| crystal | symmetry | case | theory | remark | result | measured |
|---|---|---|---|---|---|---|
| Sc-Ir-Cu-In compound Sc₄IrCu₂In | R-3m | (11-20)-oriented surface, film 11.6 angstroms in thickness | hybrid DFT (HSE06) | doubtful: it includes the strain energy of another functional's geometry | surface energy 1.32 J/m² | - |
| Cu3Au-type PuPd₃ | - | (111)-oriented surface, film 9.3 angstroms in thickness | vdW-DF-cx | - | electronic density of states near the Fermi level (within about 0.2 eV) 5.939 states/eV per atom | - |
| strontium nickel molybdenum oxide (Sr₂NiMoO₆) | Fm-3m | - | DFT-PBEsol | - | atomic volume 11.9 Å³/atom | Sr2NiMoO6 (I4/m): volume = 12.16 Å³/atom (diffraction) |
| indium aluminum nitride (In₃AlN₄) | P3m1 | - | hybrid DFT (HSE06) | - | computed maximum gap around the Fermi energy 0.977 eV; computed energy gap between occupied and unoccupied states 0.977 eV | - |
| Lu-Tl compound Lu₅Tl₃ | P6₃/mcm | neutral antisite Tl on the Lu sublattice (8-fold site), 32-atom host supercell | hybrid DFT (HSE06) | - | electronic density of states near the Fermi level (within about 0.4 eV) 0.670 states/eV per atom | - |
| Ag2Cu4O7F | P1 | close pair | DFT-PBEsol | - | electronic density of states near the Fermi level (within about 0.4 eV) 0.488 states/eV per atom; energy change ΔE on forming the pair from isolated defects -0.081 eV | - |
| RhNiCuGa | - | (110) film, about 8 Å thick, with Au for the outermost Cu | DFT (r2SCAN) | doubtful | electronic density of states near the Fermi level (within about 0.2 eV) 0.643 states/eV per atom | - |
| Cd2SnO4 | C2/m | (010) surface, 8.2 Å film | DFT (r2SCAN) | - | surface energy 1.10 J/m² | - |
| Y-In-Bi compound YInBi₂ | P4/mmm | (110)-oriented surface, film 8.8 angstroms in thickness | DFT-PBEsol | doubtful | electronic density of states near the Fermi level (within about 0.2 eV) 0.485 states/eV per atom | - |
| Fe-Pd-Au compound Fe₂Pd₆Au | Fmmm | - | MACE-MPA-0 (machine-learned potential) | - | softest optical mode frequency at q = 0 (negative if unstable) 84.05 cm-1 | - |
| barium titanium oxide (BaTiO₃) | C222₁ | Ru replacing Ti (site 1 of 2), substituted fraction x = 1/6 | PBEsol+U | - | net μ_spin per cell 2 μ_B; largest single-site spin moment (m_max) 1.335 μ_B | - |
| Ta-Rh-Al compound TaRhAl₂ | P4/mmm | (110)-oriented surface, film 8.3 angstroms in thickness | hybrid DFT (HSE06) | - | computed electronic band gap 0.00 eV | - |
| IrBiO4 | P21/c | (001) surface, 11.0 Å film | DFT-PBEsol | - | electronic density of states near the Fermi level (within about 0.2 eV) 0.586 states/eV per atom | - |
| Ga2AlB2As5 | R3m | (11-20) surface, 5.6 Å film | DFT (LDA) | doubtful: it includes the strain energy of another functional's geometry | surface energy 0.76 J/m² | - |
| Cu8Al | I4/mmm | (110) surface, 10.8 Å film | DFT (LDA) | doubtful: it includes the strain energy of another functional's geometry | surface energy 2.01 J/m² | - |
| In₇AlPAs₇ | Pmm2 | neutral vacant In site (site 4 of 7), 32-atom supercell, referenced to the pure elements | DFT (r2SCAN) | doubtful: it includes the strain energy of another functional's geometry | ΔE_f 4.09 eV | - |
| Mn-Ru-Co-Sn compound MnRuCoSn | F-43m | - | MACE-MPA-0 (machine-learned potential) | - | bulk modulus 179 GPa | - |
| Cd2SeTe | Cm | neutral Cd interstitial, 32-atom cell, from the pure elements | DFT (LDA) | doubtful: it includes the strain energy of another functional's geometry | ΔE_f 1.30 eV | - |
| holmium silver telluride (HoAgTe₂) | P-42₁m | - | DFT (r2SCAN) | - | net spin moment 1.00 μB/atom | - |
| V-Mo-Rh compound V₄MoRh₅ | P4/mmm | Ti replacing vanadium (site 1 of 2), 12.5% Ti doping | DFT-PBEsol | - | electronic density of states near the Fermi level (within about 0.4 eV) 1.032 states/eV per atom | - |
| nickel lead platinum oxide (Ni₂PbPtO₆) | R3 | neutral vacant Ni site (site 2 of 2), 40-atom host supercell | HISS | - | net μ_spin per cell 0.250 μ_B; largest single-site spin moment (m_max) 1.729 μ_B | - |
| HBiSe₂O₆ | Cmc2₁ | freestanding sheet, 2 ML | PBEsol+D3(BJ) | doubtful | EA 2.89 eV | - |
| La2Cu4Ge3As | P4mm | Zn substituting for Ge (site 1 of 3), 1 in 9 | PET-MAD-S 1.6 (machine-learned potential) | - | energy of substitution 0.57 eV | - |
| SrGeF₆ | R-3m | (11-20)-oriented surface, film 10.7 angstroms in thickness | HSEsol | - | EA 2.91 eV | - |